We ran LDA on the (001) surface of TlHfS2Cl (space group P21/m) (8.4 Å film) (remark: doubtful: it includes the strain energy of another functional's geometry) and found that its surface energy is 0.17 J/m².
We ran HSE06 on the BaO3Ti(001) surface (space group P21/m) (film 12.6 angstroms in thickness) and found that its ionization energy is 6.13 eV.
When KNaPdS2 (space group Cmc21) is calculated with PBEsol, the volume is 21.9 Å³ per atom.
We ran optB88-vdW on HfZrS2Te2 (space group P2/m) (remark: doubtful: it includes the strain energy of another functional's geometry) and found that its formation energy is -1.37 eV per atom.
When Sb2Se2Te (space group C2/m) is calculated with PBEsol+D3, the formation energy is -0.22 eV per atom.
We ran GW (G0W0 from HSE06) on AlSe2Tl (space group I4/mcm) and found that its computed band gap is 1.29 eV.
We ran PET-MAD-S 1.6 (machine-learned potential) on Au2La3Si4 (space group C2/m) and found that its formation energy is -0.91 eV per atom.
When an ultrathin sheet of I2Mg (space group P3m1) (layer count 4) is calculated with r2SCAN+D3(BJ), the electron effective mass is 0.40 electron masses.
We ran PBEsol on the Ag2Cu3(110) surface (space group P4/nmm) (film 8.1 angstroms in thickness) and found that its computed band gap is 0.00 eV.
When the (001) surface of InNbO4 (space group P2/c) (10.3 Å film) is calculated with HSE06, the ionization energy is 7.82 eV.
We ran HSE06 on the Cl6Pb2Pd(001) surface (space group P21/c) (film 16.1 angstroms in thickness) and found that its ionization energy is 7.19 eV.
When In2BiO5 (space group C2/c) is calculated with PBEsol, the formation energy is -1.34 eV per atom.
We ran HSE06 on In substituting for Si (site 2 of 3) in BaSi6 (space group Cmcm) (1 in 36) and found that its substitution energy is 0.24 eV.
We ran HSE06 on the Mn2O7Ta2(010) surface (space group C2/m) (film 8.9 angstroms in thickness) (remark: not the ground state) and found that its electron affinity is 2.50 eV.
Experimentally, undoped O4ScV (I41/amd) has an optical gap of 3.49 eV (77 K, lowest band of the luminescence excitation spectrum). When aluminum at the vanadium position in scheelite O4ScV (1 out of 8) is calculated with DD-RSH-CAM, the computed widest gap near the Fermi level is 2.455 eV, the computed gap between filled and empty levels is 0.000 eV, the net spin moment of the cell is 2 μB and the largest spin moment on one atom is 0.441 μB.
We ran DD-r2SCANH on SrBi2O4 (space group C2/m) and found that its computed widest gap near the Fermi level is 4.739 eV and its computed gap between filled and empty levels is 4.739 eV.
When Au2PdSb2Sn2 (space group C2/m) is calculated with r²SCAN, the lattice constant a is 12.83 Å, the lattice constant b is 4.297 Å, the lattice constant c is 7.021 Å, the density is 9.998 g/cm³, the mean distance to the nearest neighbour is 2.736 Å and the β of the conventional cell is 122.6 °.
We ran HSE06 on a neutral Se-on-Br antisite in a sheet of PtSe2Br2 (20-atom cell) and found that its height between the outermost atoms is 4.711 Å, its mean outward shift of the defect site's first shell of neighbours is 0.005 Å and its largest shift of a host atom is 0.113 Å.
We ran r2SCAN+rVV10 on Be substituting for Co in hcp Co (space group P63/mmc) (1 in 36) (remark: doubtful: it includes the strain energy of another functional's geometry) and found that its substitution energy is 0.07 eV.
We ran WC on germanium at the indium position (next to 3 As and 1 P) in ordered In0.4Ga0.6P0.4As0.6 (space group Cm) (1 out of 6) (remark: doubtful: it includes the strain energy of another functional's geometry) and found that its substitution energy is 0.72 eV.
When a neutral cadmium-site vacancy in ordered Cs0.5Rb0.5Cd0.5Hg0.5Sb (space group P3m1) (pure-element reservoirs, 24-atom supercell) is calculated with AM05 (remark: doubtful: it includes the strain energy of another functional's geometry), the formation energy is 1.48 eV.
When the FeNiPt2(100) surface (space group I-4m2) (film 7.4 angstroms in thickness) is calculated with r²SCAN, the work function is 4.86 eV.
We ran r²SCAN on ruthenium at the cobalt position in BiCoLa3 (space group R-3m) (1 out of 7) and found that its lattice constant a is 7.547 Å, its lattice constant c is 9.239 Å, its mean distance from the doped site to its 6 nearest neighbours is 2.726 Å and its change in volume per atom is 1.202 %.
We ran HSE06 on the (110) surface of Ga3As2Sb (space group Cmc21) (8.1 Å film) and found that its mean distance to the nearest neighbour is 2.463 Å, its distance between the film's outermost nuclei is 7.522 Å and its shortest distance between two atoms is 2.404 Å.
We ran HISS on the Bi2F8Fe(010) surface (space group C2/m) (film 11.0 angstroms in thickness) and found that its computed band gap is 4.19 eV.
We ran PBEsol on Cu4Ag2PdIn3Sn2 (space group Pm) (remark: doubtful: a label or description may not fit the structure that was computed) and found that its energy of mixing from Cu4Ag3In3Sn2 and Cu4Pd3In3Sn2 in the R3m structure is -1.321 meV/atom.
We ran PBEsol on cobalt at the iron position in Al4FeMn3 (space group P4/mmm) (1 out of 4) and found that its density of states within about 0.4 eV of the Fermi level is 0.750 states/eV per atom, its spin polarisation near the Fermi level is -22.11 % and its largest spin moment on one atom is 2.188 μB.
We ran r²SCAN on the GaRu3Ti2(10-10) surface (space group P-3m1) (film 11.1 angstroms in thickness) and found that its mean distance to the nearest neighbour is 2.554 Å, its distance between the film's outermost nuclei is 9.800 Å and its shortest distance between two atoms is 2.503 Å.
When ClGa (space group C2/m) is calculated with LDA, the electron effective mass is 0.52 electron masses.
When a (110) film of MgSc3Ir2 (about 9 Å thick (on the ordered crystal's own axes), with Pt for the outermost Ir) is calculated with LDA, the work function is 3.24 eV.
We ran PBEsol on manganese at the cobalt position in Co3Ir3MoW (space group P-6m2) (1 out of 9) and found that its substitution energy is -0.05 eV.
We ran HISS on Al3Ru4W (space group I4/mmm) and found that its computed band gap is 0.00 eV.